Calculated properties

compound	space group	case	method	remark	result	expt.
ScInN2	R-3m	-1% biaxial strain in the (10-10) plane	DFT (PBEsol)	-	lowest optical phonon at the zone centre (negative if imaginary) 139.6 cm⁻¹	-
Na4OsN2S	P4/mmm	-	SCAN	doubtful: it includes the strain energy of another functional's geometry	formation energy -0.46 eV per atom	-
Hf3Nb2CN4	R-3m	+1.8% shear strain between [1-100] and [0001]	PET-OMAD-S (machine-learned potential)	-	energy relative to the unstrained cell 2.132 meV/atom; shear stress 3.434 GPa	-
MgZn4S5	R3m	-2.4% [11-20] uniaxial strain	DFT (PBEsol)	-	energy relative to the unstrained cell 3.282 meV/atom; uniaxial stress, positive in tension -2.113 GPa	-
SiGe	P3m1	biaxially strained by -1.5% in the (11-20) plane	Tersoff (force field)	-	volume 20.8 Å³ per atom	-
Ge2Sb2Se2Te3	Cm	-	HSE06@PBE	doubtful	calculated band gap 0.48 eV	-
BaSrHf2O6	Fm-3m	-	DFT (PBE)	doubtful	hole mass (harmonic mean over directions) 1.169 m_e	-
InGaO3	C2/m	-	DFT (r2SCAN)	-	calculated smallest direct gap 2.167 eV	band gap 3.3 eV (β-Ga2O3 type, approximate)
Pb3ZrNb2O9	Cmmm	biaxially strained by +2.4% in the (001) plane	DFT (PBEsol)	-	calculated band gap 0.00 eV	-
Sr2ScTaO6	C2/m	-	SevenNet-0+D3(BJ) (machine-learned potential)	without LO-TO splitting	highest zone-center phonon frequency 810 cm⁻¹	-
Na2VO3	Cmc2_1	-	DFT (r2SCAN)	-	net magnetic moment 0.17 μB per atom	-
AlCu3	Pmm2	-	RPBE	-	density of states within about 0.2 eV of the Fermi level 0.279 states/eV per atom	-
Cu2InGaO4	P-3m1	-	SevenNet-0 (machine-learned potential)	-	bulk modulus 138 GPa	-
ThCr2Si2-type LaCo2P2	I4/mmm	+1% biaxial strain in the (110) plane	DFT (PBEsol)	-	lattice constant a 3.679 Å; lattice constant c 11.49 Å; density 6.808 g/cm³; mean distance to the nearest neighbour 2.369 Å; shortest distance from P to its first shell of neighbours 2.191 Å; longest distance from P to its first shell of neighbours 2.191 Å	unstrained LaCo2P2 (tetragonal layered ThCr2Si2-type, I4/mmm): a = 3.814, c = 11.041 Å (powder, diffraction)
CeO2 (cerium dioxide)	I4_1/amd	-	DFT (PBE)	-	volume 18.2 Å³ per atom	CeO2 (Fm-3m): volume 13.20 Å³/atom (diffraction)
TaOTe	Pmn2_1	-	DFT (PBE)	-	volume 18.4 Å³ per atom	-
Ca2BiTaO6	P4/mmm	-	MACE-MPA-0 (machine-learned potential)	-	lowest optical phonon at the zone centre (negative if imaginary) -230.7 cm⁻¹	-
olivine LFP	-	biaxially strained by +1.6% in the (100) plane	HSE03	not the ground state	net magnetic moment 0.57 μB per atom	unstrained LiFePO4 (orthorhombic olivine, Pnma): saturation moment per atom 0.6286 μB (single crystal, in a saturating field, 5 K, pulsed-field magnetization)
V8N5	Cmmm	-	DFT (PBE)	-	density 6.072 g/cm³; mean distance to the nearest neighbour 2.004 Å; lattice constant a 5.680 Å; lattice constant b 8.065 Å; lattice constant c 5.703 Å; mean distance from the V site to its first shell of neighbours 2.013 Å	-
WMoS2Se2	P-6m2	+0.5% [1-100] uniaxial strain	DFT-LDA	-	volume 18.2 Å³ per atom	-
AlB5P6	Amm2	-	r2SCAN+rVV10	-	density of states within about 0.4 eV of the Fermi level 0.037 states/eV per atom	-
SnCd2Se3	I4/mmm	-	PW91	-	density of states within about 0.2 eV of the Fermi level 0.168 states/eV per atom	-
CsSnBr3 (cesium tin bromide)	Pm-3m	using the CsSnI3 cell parameters	PBE+SOC	-	Poisson's ratio (Hill average) 0.192; longitudinal speed of sound in a polycrystal 2.042 km/s; transverse speed of sound in a polycrystal 1.261 km/s; elastic Debye temperature 112.3 K	-
InBiS	P3m1	-	DFT (PBE)	doubtful: it includes the strain energy of another functional's geometry	formation energy -0.14 eV per atom	-
Mn3Al4Si2	C2	-	DFT (PBE)	-	calculated gap between filled and empty bands at the mesh's k-points, which can be wider than the band gap (0 if under 0.1 eV) 0.00 eV	-
PbZnSSe	P4/mmm	-	DFT (r2SCAN)	-	volume 23.0 Å³ per atom	-
MnFeCo2	Imm2	biaxially strained by +1.2% in the (001) plane	DFT (PBEsol)	-	density of states within about 0.2 eV of the Fermi level 0.935 states/eV per atom; mean Fermi velocity 2.883 10⁵ m/s; spin polarisation near the Fermi level 10.03 %; largest spin moment on one atom 2.789 μB; mean in-plane stress, positive in tension 4.531 GPa	-
AlB3N4	Imm2	-	GFN1-xTB (tight binding)	doubtful: it relaxed to a cell whose proportions differ from the given one's by over 8%	volume 11.5 Å³ per atom	-
InAl3P2As2	Pm	biaxially strained by +0.8% in the (001) plane	SevenNet-0 (machine-learned potential)	-	energy relative to the unstrained cell 1.240 meV/atom; mean in-plane stress, positive in tension 1.054 GPa	-
VTiSi2	Cmmm	-1.5% uniaxial strain along [001]	MACE-MPA-0 (machine-learned potential)	-	volume 13.7 Å³ per atom	-
Li2AsTaO6	R3	-	DFT (PBE)	-	density 5.634 g/cm³; mean distance to the nearest neighbour 1.926 Å; lattice constant a 5.106 Å; lattice constant c 14.32 Å; mean distance from the As site to its 6 nearest neighbours 1.881 Å	-
LuTaO4	Cmc21	at 10 GPa	DFT (PBEsol)	-	volume 11.9 Å³ per atom	LuTaO4 (P2/c) at ambient pressure: volume 11.92 Å³/atom (diffraction)